Simulation summary

lithium hydride (Fm-3m) was studied in PET-MAD-S 1.6 (machine-learned potential), where its E_form equals -0.45 eV atom⁻¹. As measured, LiH (Fm-3m) has a formation enthalpy of -90.54 kJ/mol (298.15 K).
Within PBE, Co4Cu3 (P3m1) is found to have a total magnetic moment per atom of 0.90 μ_B/atom.
WTiHfN3 (P3m1) was studied in PBEsol, where its atomic volume equals 10.2 Å³/atom.
SnMgGe2N4 (Cm) was studied in PBE (remark: doubtful: it includes the strain energy of another functional's geometry), where its E_form equals -0.08 eV atom⁻¹.
Within MACE-MPA-0 (machine-learned potential), NbVTa2O10 (Amm2) (pressure: 15 GPa) is found to have an atomic volume of 14.4 Å³/atom.
TiMo3CN3 (P3m1) was studied in PBEsol, where its N(E) within ~0.2 eV of EF equals 0.310 states/eV per atom.
NbMnBr6 (P-31m) was studied in LDA (remark: doubtful), where its N(E) within ~0.2 eV of EF equals 0.355 states/eV per atom and its spin polarisation near the Fermi level equals -79.71 %.
Within PBEsol, CrBaSb2 (I4/mmm) is found to have a lattice constant a of 4.322 angstrom, a unit-cell parameter c of 24.64 angstrom, a ρ of 6.248 g/cm^3, a mean nearest-neighbor separation of 2.986 angstrom, a shortest Ba–X distance (X in the first shell) of 3.491 angstrom and a distance from barium to the furthest atom in its first coordination sphere of 4.322 angstrom.
Within PET-OMat-S (machine-learned potential), CrHfN2 (P-6m2) is found to have an atomic volume of 10.2 Å³/atom.
ZnHgSeTe (Pmm2) was studied in PBEsol, where its lattice constant a equals 4.274 angstrom, its lattice parameter b equals 4.326 angstrom, its unit-cell parameter c equals 6.115 angstrom, its ρ equals 6.940 g/cm^3 and its mean nearest-neighbor separation equals 2.569 angstrom.
Within HSE03, Sn2PbZn3P6 (P-4m2) (ε_biax = -3.6% in the (100) plane) is found to have a theoretical minimum direct band gap of 0.462 eV.
Within PBE, hcp elemental silver (P63/mmc) (initially HCP) is found to have an atomic volume of 17.9 Å³/atom. Experiment gives it a volume of 17.81 Å³/atom (diffraction).
Within GFN1-xTB (tight binding), In2PAs (P-4m2) is found to have a lowest Γ-point phonon frequency excluding acoustic modes (imaginary reported as negative) of 33.32 cm^-1.
SnHfTe2Se2 (C2) was studied in r2SCAN (remark: doubtful), where its reciprocal of the direction-averaged inverse hole effective mass equals 0.687 m₀.
Within PBEsol, Hg3Cu6As4S12 (R3) (+3% [0001] uniaxial strain, lateral dimensions fixed) is found to have a strain energy of 5.724 meV/atom and a uniaxial stress (+ tensile, − compressive) of 3.028 GPa.
Within MACE-MPA-0 (machine-learned potential), CuAuCs6O2 (P-6m2) is found to have an isotropic shear modulus μ (Hill approximation) of 6.57 GPa, a Hill Young's modulus EH of 16.66 GPa, a C11 of 21.51 GPa, a C12 of 7.52 GPa, a C13 of 5.61 GPa and a C33 of 26.86 GPa.
Within SevenNet-l3i5 (machine-learned potential), MoNbCSi (R3m) is found to have an E_form of -0.38 eV atom⁻¹.
ZnMgO2 (P3m1) (P3m1-type order, 50% pairs of dissimilar atoms) was studied in rigid-ion Morse (force field), where its total energy with respect to the P3m1 configuration with 25% unlike-atom pairs equals -0.233 meV/atom.
Within PET-OMAD-S (machine-learned potential), potassium metal (Im-3m) is found to have a C11 of 1.29 GPa, a C12 of 6.16 GPa and a C44 of 3.12 GPa. As measured, it has a C11 of 3.7 GPa (bcc, single crystal, 298 K), a C12 of 3.15 GPa (single crystal) and a C44 of 1.88 GPa (cubic, single crystal, 295 K).
Sn3ZrSe8 (P-3m1) was studied in HSE06, where its theoretical energy band gap equals 0.92 eV.
Ga8Te2Se5S (P3m1) was studied in PBE+D3(BJ), where its average electron effective mass equals 0.11 m₀.
Within PBE, AgW (Cmmm) (remark: doubtful: it includes the strain energy of another functional's geometry) is found to have an E_form of 0.68 eV atom⁻¹.
Within PBEsol, WTaSe4 (P-6m2) is found to have a theoretical energy band gap of 0.00 eV.
Within PBEsol, barium titanium oxide (Cmcm) (pressure: 4 GPa) is found to have an atomic volume of 12.6 Å³/atom. As measured, BaTiO3 (R3m) at ambient pressure has a volume of 12.84 Å³/atom (diffraction).